When Fe3Si4O10Cl2 [P-1] is calculated with r2SCAN+U+rVV10, the maximum local moment m_max is 3.45 μB. We ran DFT (PBEsol) on the cation-first AlSb-on-AlGaSb₂ heterojunction at a strain of −1% and found that its abs(ε_barrier) is 1.37 %. When GaSb, doped with 10^19.35 cm⁻³ Zn, grown at 425 °C with anion share 0.75 and 10^−1 bar of hydrogen, annealed at 425 °C is calculated with HSE (33% exact exchange) defect energies in mass action (remark: in holes, at the solubility limit), the log10 of the maximum achievable doping in cm⁻³ is 20.30. When cubic PtTc₆W [#225] is calculated with r2SCAN+rVV10, the ρ is 13.91 g cm⁻³, the formation energy ΔE_cp relative to the most competing phases is 161 meV/atom, the cohesive energy per atom is 6.80 eV atom⁻¹ and the density of states at the Fermi energy is 0.98 per eV per atom. When monoclinic LuNaO₂ [#15] is calculated with DFT (r2SCAN), the hydrogenic donor binding energy is 37.26 meV, the effective Bohr radius of a hydrogenic donor is 13.3 Å and the ε_static (point-charge screening) is 14.3. When cubic ScZnRbF₆ [#216] is calculated with hybrid DFT (HSE06), the calculated energy band gap is 8.8 eV. We ran RPBE on the (101̄1) surface of hexagonal NiEuP [#187] and found that its C adsorption energy (RPBE) is 2.66 eV, its O adsorption energy (RPBE) is -1.18 eV and its RPBE adsorption energy difference E_ads(C) − E_ads(O) is 3.84 eV. We ran our DFT code (PBEsol) on Ge: germanium with 2 C added and 3 Ge removed, structure 2cd1f1 and found that its energy relative to the initial configuration is 0.89 eV. When the (010) surface of β-WB [Cmcm] is calculated with DFT (r2SCAN), the workfunction is 4.6 eV. When orthorhombic Ta₄ZnLiO₁₂ [#65] is calculated with DFT (r2SCAN), the magnetization M is 0.0 μ_B/atom. When Ni2HfGa [Fm-3m] is calculated with DFT (r2SCAN), the E_f is -0.6 eV atom⁻¹. We ran r2SCAN+rVV10 on BPSe2S2 [C2] and found that its ρ is 3.54 g cm⁻³ and its cohesive energy per atom is 3.81 eV atom⁻¹. We ran DFT (r2SCAN) on Ti6Sn2C5 [R-3m] and found that its ρ is 5.84 g cm⁻³, its cohesive energy per atom is 6.39 eV atom⁻¹ and its density of states at the Fermi energy is 0.215 per eV per atom. We ran DFT (PBEsol) on 0.5-micron-thick AlGa₂InAs₄ with 1E15/cm³ doping and found that its energy above the parent binary compounds is 16.7 meV/atom. We ran DFT (r2SCAN) on Si: silicon with 3 B added and 1 Si removed, in charge state −1, structure 6246b9 and found that its energy relative to the initial configuration is 0.12 eV. We ran hybrid DFT (HSE06) on orthorhombic PbZnVO₅H [#62] and found that its calculated direct gap E_g^dir is 4.12 eV. We ran our DFT code (PBEsol) on Al2O3: α-Al2O3 with 1 C and 2 H added, structure 656609 and found that its energy relative to the initial configuration is -7.07 eV. We ran vdW-DF-cx on triclinic Hf₂IBr₆ [#2] and found that its magnetization M is 0.0 μ_B/atom. We ran r2SCAN+rVV10 on trigonal ThCdTeO₆ [#149] and found that its E_f is -2.2 eV atom⁻¹. When monoclinic ordered Mg₀.₅Zn₀.₅CrO₄ [#12] is calculated with DFT (r2SCAN), the atomic volume is 12 Å³ per atom. We ran r2SCAN+rVV10 on ThP2 [Fm-3m] and found that its atomic volume is 25 Å³ per atom. When baddeleyite-type NbON [#14] is calculated with r2SCAN+rVV10, the E_f is -2.1 eV atom⁻¹. When Pt-covered Ru(0001) strained by −1.5% at a temperature of 300 °C and a pressure of 3000 Pa is calculated with our DFT code (PBE) (remark: counted from water less hydrogen), the ΔE(O*) is 1.93 eV. We ran r2SCAN+rVV10 on monoclinic GaCl [#12] and found that its highest hole effective mass in any crystal direction is 26.42 m₀, its energy separation between the highest and second-highest valence bands at the VBM k-point is 2.84 eV, its minimum energy separation to the next conduction band for states near the CBM is 0.74 eV, its minimum splitting between the top two valence bands near the VBM is 2.75 eV, its splitting between the spin-up and spin-down conduction band minima is 0.00 eV and its energy separation between the VBM and the opposite-spin valence band edge is 0.00 eV. When silicon–germanium with 6% germanium content, grown at 900 °C and doped with boron to 10^20.63 atoms/cm³ and phosphorus to 10^20.3 atoms/cm³ is calculated with VASP (PBEsol with hybrid band edges), the log₁₀(p/cm⁻³) is 20.35, the log10 of the compensating charge concentration in cm⁻³ is 20.17, the common logarithm of the solubility per cubic centimeter is 18.84 and the thermodynamic supersaturation is 0.574 eV. When Al–0.3% Y with a grain size of 120 nm and Σ5(310) grain boundaries is calculated with VASP (PBEsol) with Borisov's relation, the in-grain solute concentration c_g is 0.194 at%, the E_segr is -1.34 eV and the log10 lifetime (h) is 3.61. We ran DFT (r2SCAN) on scheelite-type WBaO₄ and found that its atomic volume is 17 Å³ per atom. When GdNiBC [P4/nmm] is calculated with r2SCAN, for its lowest face, the surface energy is 1.37 J/m2 and the work function is 2.75 eV. When orthorhombic Al₄Y₂La [#71] is calculated with DFT (r2SCAN), the maximum local moment m_max is 0.09 μB, the net magnetization is 0.03 T, the absolute spin polarisation at the Fermi level is 23 % and the energy gain of the FM state over the most stable alternative spin configuration is 4 meV per magnetic atom. We ran VASP (PBEsol) on ZnTe with 11% ZnSe, doped with 10^20.35 cm⁻³ Li and 10^20.2 cm⁻³ Al, grown at 1000 °C with anion share 0.8 and found that its log₁₀(p/cm⁻³) is 19.79, its acceptor ionization energy is 0.0488 eV, its common logarithm of the solubility per cubic centimeter is 21.12 and its thermodynamic supersaturation is -0.216 eV. When cubic Ir₂Si [#225] is calculated with DFT (r2SCAN), the calculated energy band gap is 0.0 eV. When A-type Pr2O3 [P-3m1] is calculated with DFT (r2SCAN), the atomic volume is 16 Å³ per atom. When Pr2O3 (P321) is measured, the volume is 15.40 Å³/atom (diffraction).